{"formula": "CoPtSe4", "sg": "C2/m", "xc": "PBEsol+DMFT", "largest lasting moment of a d shell in the paramagnet [μB]": 0.099, "largest instantaneous moment of a d shell [μB]": 1.350, "mass enhancement of the quasiparticles": 1.113}
{"formula": "HgO (mercury(II) oxide)", "sg": "P6_3mc, hexagonal", "lab value": "HgO (montroydite, Pnma): density = 11.23 g/cm³ (specific gravity)", "xc": "rev-vdW-DF2", "remark": "doubtful", "density [g/cm³]": 10.07}
{"formula": "O6 Ta1 Ti1 V1", "sg": "P4_2nm, tetragonal", "xc": "SOGGA", "net moment [μB per atom]": 0.2}
{"formula": "C18H10Cl2O2S2", "sg": "P-1, triclinic", "case": "P = 4 GPa", "lab value": "C18H10Cl2O2S2 (P-1) at ambient pressure: volume = 11.20 Å³/atom (130 K, diffraction)", "xc": "MACE-MPA-0+D3(BJ) (machine-learned potential)", "volume [Å³ per atom]": 10}
{"formula": "K1 Se3", "sg": "C2, monoclinic", "xc": "B1WC", "theoretical band gap [eV]": 2.2}
{"formula": "I2 Sr2 Te1", "sg": "R-3m, rhombohedral", "xc": "rev-vdW-DF2", "bulk modulus [GPa]": 17}
{"formula": "Cr1 Pd3", "sg": "I4/mmm, tetragonal", "xc": "r2SCAN", "lattice constant a [Å]": 3.921, "lattice constant c [Å]": 15.46, "density [g/cm³]": 10.38, "mean distance to the nearest neighbour [Å]": 2.746, "shortest distance from Cr to its first shell of neighbours [Å]": 2.747, "longest distance from Cr to its first shell of neighbours [Å]": 2.772}
{"formula": "Li7 Rh1", "sg": "Fm-3m, cubic", "case": "under +2.25% shear between [001] and [110]", "xc": "PBEsol", "density of states within about 0.2 eV of the Fermi level [states/eV per atom]": 0.399, "energy relative to the unstrained cell [meV/atom]": 0.563, "shear stress [GPa]": 0.487}
{"formula": "Ir1 Pt1", "sg": "I4_1/amd, tetragonal", "lab value": "Ir0.5Pt0.5 (fcc solid solution, Fm-3m): bulk modulus = 321 GPa (300 K, synchrotron XRD in diamond anvil cell)", "xc": "PBEsol", "bulk modulus [GPa]": 338}
{"formula": "Cd1 Mg3 O6 Sn2", "sg": "P4mm, tetragonal", "xc": "rev-vdW-DF2", "volume [Å³ per atom]": 16}
{"formula": "O9 Pb2 Sn1 Ti3", "sg": "Cmmm, orthorhombic", "xc": "LDA", "theoretical band gap [eV]": 1.2}
{"formula": "KV2S2O", "sg": "P4/mmm", "case": "+1.6% biaxial strain in the (001) plane", "xc": "PBEsol", "strain normal to the (001) plane [%]": -0.867}
{"formula": "Mn1 Rh2 Se4", "sg": "C2/m, monoclinic", "xc": "PBEsol", "volume [Å³ per atom]": 18}
{"formula": "La2 Ni1 O4", "sg": "Cmce, orthorhombic", "case": "P = 10 GPa", "lab value": "La2 Ni1 O4 (Cmce): a = 5.442, b = 12.49, c = 5.536 Å (diffraction, on the paper's own axes); La2 Ni1 O4 (Fmmm) at ambient pressure: density = 7.02 g/cm³ (powder, 298 K, from literature cell parameters, X-ray density)", "xc": "PBEsol", "lattice constant a [Å]": 5.222, "lattice constant b [Å]": 12.57, "lattice constant c [Å]": 5.222, "density [g/cm³]": 7.760, "mean distance to the nearest neighbour [Å]": 2.095, "shortest distance from O to its first shell of neighbours [Å]": 1.846}
{"formula": "CuAu-ordered copper indium sulfide", "sg": "P-4m2, tetragonal", "case": "+1.6% equibiaxial strain in (001)", "lab value": "unstrained CuInS2 (chalcopyrite, I-42d): refractive index = 2.6", "xc": "WC", "reflectance at 589 nm [%]": 24.66, "refractive index at 589 nm": 2.772, "extinction coefficient at 589 nm": 0.700, "refractive index at 193 nm": 1.937, "extinction coefficient at 193 nm": 1.679}
{"formula": "scheelite zirconium germanate", "xc": "mBJ", "mean electron mass [electron masses]": 1.77}